Simulation summary

Q: What does rSCAN give for AlB2-type YB2?
A: The D(E) averaged from about 0.2 eV below to about 0.2 eV above EF is 0.284 states/eV per atom and the mean Fermi velocity ⟨vF⟩ is 6.573 10⁵ m/s.

Q: What does revPBE give for CoAg2Cu in P2/m (at the lattice parameters of CoNi2Cu)?
A: The D(E) averaged from about 0.2 eV below to about 0.2 eV above EF is 0.545 states/eV per atom, the mean Fermi velocity ⟨vF⟩ is 4.485 10⁵ m/s, the degree of spin polarisation around EF is -45.74 % and the largest on-site spin moment is 1.216 Bohr magnetons.

Task: estimate the LAK result for CoCuMo2 in P4/mmm (at the lattice parameters of CoCuAl2).
Answer: D(E) averaged from about 0.2 eV below to about 0.2 eV above EF 0.751 states/eV per atom, mean Fermi velocity ⟨vF⟩ 4.225 10⁵ m/s, degree of spin polarisation around EF -0.47 % and largest on-site spin moment 1.822 Bohr magnetons

Task: estimate the PBEsol result for Cu2Zn in I4/mmm (at the lattice parameters of Ag2Zn).
Answer: D(E) averaged from about 0.2 eV below to about 0.2 eV above EF 0.337 states/eV per atom and mean Fermi velocity ⟨vF⟩ 10.10 10⁵ m/s

Experimentally, NdB6 (Pm-3m) has an ordered moment of 1.74 μB (for Nd, roughly).
Task: estimate the r2SCAN result for NdB6 in Pm-3m.
Answer: D(E) averaged from about 0.2 eV below to about 0.2 eV above EF 0.506 states/eV per atom, degree of spin polarisation around EF 87.44 % and largest on-site spin moment 3.117 Bohr magnetons

Q: What does vdW-DF-cx give for delta′-NbN (under an applied pressure of 5 GPa)?
A: The D(E) averaged from about 0.2 eV below to about 0.2 eV above EF is 0.198 states/eV per atom and the mean Fermi velocity ⟨vF⟩ is 4.694 10⁵ m/s.

Q: What does PBEsol give for La2RuAlO6 in Fm-3m?
A: The D(E) averaged from about 0.2 eV below to about 0.2 eV above EF is 0.403 states/eV per atom.

Task: estimate the PBE+D3(BJ) result for In2SbBi in P4mm (uniaxial strain ε = +2.25% along [100]).
Answer: D(E) averaged from about 0.2 eV below to about 0.2 eV above EF 0.297 states/eV per atom, mean Fermi velocity ⟨vF⟩ 6.338 10⁵ m/s, energy difference ΔE with respect to the unstrained lattice 2.328 meV/atom and stress along the uniaxial loading direction (positive for tension) 1.056 GPa

Task: estimate the PBE result for TiNb3Ru4 in P4/mmm (-3.6% equibiaxial strain in (001)).
Answer: D(E) averaged from about 0.2 eV below to about 0.2 eV above EF 1.026 states/eV per atom, energy difference ΔE with respect to the unstrained lattice 8.660 meV/atom and average in-plane normal stress (+ tensile, − compressive) -2.384 GPa

Task: estimate the PBEsol result for InAl3N3As in P3m1 (+2% biaxial strain in the (0001) plane).
Answer: D(E) averaged from about 0.2 eV below to about 0.2 eV above EF 0.118 states/eV per atom, energy difference ΔE with respect to the unstrained lattice 7.110 meV/atom and average in-plane normal stress (+ tensile, − compressive) 3.918 GPa

Task: estimate the PBEsol result for AlVN2H in P-6m2 (+2% equibiaxial strain in (0001)).
Answer: D(E) averaged from about 0.2 eV below to about 0.2 eV above EF 0.247 states/eV per atom, degree of spin polarisation around EF -41.25 %, largest on-site spin moment 0.733 Bohr magnetons, energy difference ΔE with respect to the unstrained lattice 9.469 meV/atom and average in-plane normal stress (+ tensile, − compressive) 8.528 GPa

Task: estimate the LDA result for Th2Zn in I4/mcm.
Answer: D(E) averaged from about 0.2 eV below to about 0.2 eV above EF 1.179 states/eV per atom